[DFT-LDA] ordered Zr0.5Ti0.5Ge [Amm2]: density = 7.093 g/cm³, mean distance to the nearest neighbour = 2.620 Å, lattice constant a = 7.434 Å, lattice constant b = 3.778 Å, lattice constant c = 4.740 Å, mean distance from the Zr site to its 12 nearest neighbours = 2.946 Å
[r2SCAN+rVV10] boron selenide [R-3c]: density = 4.037 g/cm³, mean distance to the nearest neighbour = 1.958 Å, lattice constant a = 5.814 Å, lattice constant c = 21.80 Å, mean distance from the Se site to its 2 nearest neighbours = 1.958 Å
[GGA-PBEsol] ClMn2N [Pm]: density = 4.953 g/cm³, mean distance to the nearest neighbour = 1.986 Å, lattice constant a = 5.556 Å, lattice constant b = 3.164 Å, lattice constant c = 6.080 Å, β of the conventional cell = 91.91 °
[PBE+D3(BJ)] NbSeTe [P-6m2]: density = 7.160 g/cm³, mean distance to the nearest neighbour = 2.694 Å, lattice constant a = 3.494 Å, lattice constant c = 13.13 Å, mean distance from the Nb site to its 6 nearest neighbours = 2.694 Å
[PBE+D3(BJ)] zinc metastannate [R3m]: density = 6.378 g/cm³, mean distance to the nearest neighbour = 2.049 Å, lattice constant a = 3.414 Å, lattice constant c = 17.96 Å, mean distance from the Sn site to its 6 nearest neighbours = 2.160 Å
[GGA-PBEsol] cesium zirconium iodide [Fm-3m], biaxial ε_∥ = +1.6%, (001) plane: density = 4.785 g/cm³, mean distance to the nearest neighbour = 3.119 Å, shortest distance from I to its first shell of neighbours = 2.838 Å, longest distance from I to its first shell of neighbours = 2.854 Å, strain normal to the (001) plane = -1.710 %
[GGA-PBE] CdN2Si [R3m]: density = 5.586 g/cm³, mean distance to the nearest neighbour = 1.845 Å, lattice constant a = 3.167 Å, lattice constant c = 17.30 Å, mean distance from the Cd site to its 4 nearest neighbours = 2.208 Å
[GGA-PBE] rock-salt lanthanum monosulfide: density = 5.593 g/cm³, mean distance to the nearest neighbour = 2.939 Å, lattice constant a = 5.878 Å, mean distance from the La site to its 6 nearest neighbours = 2.939 Å; vs lab value: density 5.61 g/cm³ (x-ray), a = 5.855 Å
[PBE+D3(BJ)] ReSe4Ti [P-6m2]: density = 7.521 g/cm³, mean distance to the nearest neighbour = 2.534 Å, lattice constant a = 3.395 Å, lattice constant c = 12.17 Å, mean distance from the Ti site to its 6 nearest neighbours = 2.545 Å
[GGA-PBEsol] ordered Ga0.25Al0.75Sb [Pmm2], 4 GPa: density = 5.971 g/cm³, mean distance to the nearest neighbour = 2.761 Å, shortest distance from Al to its first shell of neighbours = 2.761 Å, longest distance from Al to its first shell of neighbours = 2.908 Å, change in volume = -20.37 %
[r²SCAN] zirconium monosilicide [Fm-3m]: density = 5.024 g/cm³, mean distance to the nearest neighbour = 2.702 Å, lattice constant a = 5.403 Å, shortest distance from Zr to another atom = 2.702 Å; vs lab value: ZrSi (phase not stated): density 5.5 g/cm³
[GGA-PBE] CuRuTaTi [F-43m], biaxial ε_∥ = -0.8%, (001) plane: density = 10.73 g/cm³, mean distance to the nearest neighbour = 2.704 Å, shortest distance from Cu to its first shell of neighbours = 2.704 Å, longest distance from Cu to its first shell of neighbours = 2.704 Å, strain normal to the (001) plane = 1.526 %
[GGA-PBEsol] ordered Ge0.2Si0.8C [P3m1]: density = 3.820 g/cm³, mean distance to the nearest neighbour = 1.893 Å, lattice constant a = 3.108 Å, lattice constant c = 12.73 Å, mean distance from the Ge site to its 4 nearest neighbours = 1.944 Å
[GGA-PBE] CuNi3 [I4/mmm]: density = 8.942 g/cm³, mean distance to the nearest neighbour = 2.504 Å, lattice constant a = 3.549 Å, lattice constant c = 7.064 Å, mean distance from the Ni site to its 12 nearest neighbours = 2.506 Å
[GGA-PBEsol] CaMgOS [P21/m], ordered Pm structure with 50% unlike-atom pairs: density = 3.042 g/cm³, mean distance to the nearest neighbour = 2.328 Å
[GGA-PBEsol] CrMg2MoO8 [Amm2]: density = 3.570 g/cm³, mean distance to the nearest neighbour = 1.757 Å, lattice constant a = 6.349 Å, lattice constant b = 5.623 Å, lattice constant c = 8.457 Å, mean distance from the Mo site to its 4 nearest neighbours = 1.768 Å
[r²SCAN] B1 gallium nitride: density = 7.376 g/cm³, mean distance to the nearest neighbour = 2.112 Å, lattice constant a = 4.225 Å, mean distance from the Ga site to its 6 nearest neighbours = 2.112 Å; vs lab value: GaN (wurtzite, P63mc): density 6.1 g/cm³ (300 K)
[GGA-PBEsol] WSe3 [P4/nmm]: density = 5.215 g/cm³, mean distance to the nearest neighbour = 2.338 Å, lattice constant a = 6.628 Å, lattice constant c = 6.100 Å, mean distance from the Se site to its first shell of neighbours = 2.391 Å
[GGA-PBEsol] GaSbSeTe2 [Imm2]: density = 6.580 g/cm³, mean distance to the nearest neighbour = 2.891 Å, lattice constant a = 4.131 Å, lattice constant b = 5.991 Å, lattice constant c = 21.44 Å, mean distance from the Ga site to its 6 nearest neighbours = 2.939 Å
[r²SCAN] OSTa [Cmmm]: density = 8.245 g/cm³, mean distance to the nearest neighbour = 2.180 Å, lattice constant a = 6.736 Å, lattice constant b = 8.541 Å, lattice constant c = 3.207 Å, mean distance from the S site to its 3 nearest neighbours = 2.433 Å
[r2SCAN+rVV10] BiGe2SbTe5 [P3m1]: density = 6.727 g/cm³, mean distance to the nearest neighbour = 2.997 Å, lattice constant a = 4.276 Å, mean distance from the Bi site to its 6 nearest neighbours = 3.149 Å
[GGA-PBE] O3TiY [Pm-3m]: density = 5.224 g/cm³, mean distance to the nearest neighbour = 2.104 Å, lattice constant a = 3.887 Å, shortest distance from Ti to another atom = 1.943 Å
[DFT-LDA] BaCaO6Pb2 [P4/mmm]: density = 7.794 g/cm³, mean distance to the nearest neighbour = 2.252 Å, lattice constant a = 4.186 Å, lattice constant c = 8.361 Å, mean distance from the Pb site to its 6 nearest neighbours = 2.093 Å
[GGA-PBE] N2WZr [R-3m]: density = 11.34 g/cm³, mean distance to the nearest neighbour = 2.216 Å, lattice constant a = 3.186 Å, lattice constant c = 15.14 Å, mean distance from the Zr site to its 6 nearest neighbours = 2.261 Å
[GGA-PBEsol] hafnium carbide [P63mc]: density = 10.25 g/cm³, mean distance to the nearest neighbour = 2.149 Å, lattice constant a = 3.593 Å, lattice constant c = 16.57 Å, mean distance from the Hf site to its 4 nearest neighbours = 2.160 Å; vs lab value: HfC (rock salt, Fm-3m): density 12.67 g/cm³ (theoretical density)
[GGA-PBE] Co2NiPt3 [P-3m1]: density = 15.52 g/cm³, mean distance to the nearest neighbour = 2.578 Å, lattice constant a = 4.253 Å, lattice constant c = 5.204 Å, mean distance from the Pt site to its 8 nearest neighbours = 2.605 Å
[r²SCAN] W2SiGe [C2/m]: density = 13.02 g/cm³, mean distance to the nearest neighbour = 2.549 Å, lattice constant a = 4.601 Å, lattice constant b = 3.249 Å, lattice constant c = 7.995 Å, β of the conventional cell = 90.01 °
[GGA-PBEsol] magnesium silicon nitride [R-3m]: density = 3.956 g/cm³, mean distance to the nearest neighbour = 1.985 Å, lattice constant a = 2.831 Å, lattice constant c = 14.59 Å, shortest distance from Mg to another atom = 2.158 Å; vs lab value: a = 2.838, c = 14.558 Å (powder); MgSiN2 (Pna21): density 3140 kg/m³ (ceramic, 300 K)
[GGA-PBE] chalcopyrite ZnSnAs2 [I-42d]: density = 5.285 g/cm³, mean distance to the nearest neighbour = 2.535 Å, lattice constant a = 5.934 Å, lattice constant c = 11.92 Å, shortest distance from Sn to another atom = 2.656 Å; vs lab value: density 5.53 g/cm³ (298 K, pycnometry), a = 5.851, c = 11.704 Å (chalcopyrite, 298 K)
[GGA-PBEsol] ZrNbSi4 [Amm2]: density = 5.302 g/cm³, mean distance to the nearest neighbour = 2.539 Å, lattice constant a = 3.623 Å, lattice constant b = 3.604 Å, lattice constant c = 14.22 Å, mean distance from the Zr site to its 10 nearest neighbours = 2.770 Å
[GGA-PBE] Li2PdSe2 [Immm]: density = 4.282 g/cm³, mean distance to the nearest neighbour = 2.504 Å, lattice constant a = 3.757 Å, lattice constant b = 4.909 Å, lattice constant c = 11.70 Å, mean distance from the Se site to its 6 nearest neighbours = 2.582 Å
[rVV10] ordered ZrSe0.5Te1.5 [P3m1]: density = 5.880 g/cm³, mean distance to the nearest neighbour = 2.882 Å, lattice constant a = 3.912 Å, lattice constant c = 27.45 Å, mean distance from the Zr site to its 6 nearest neighbours = 2.902 Å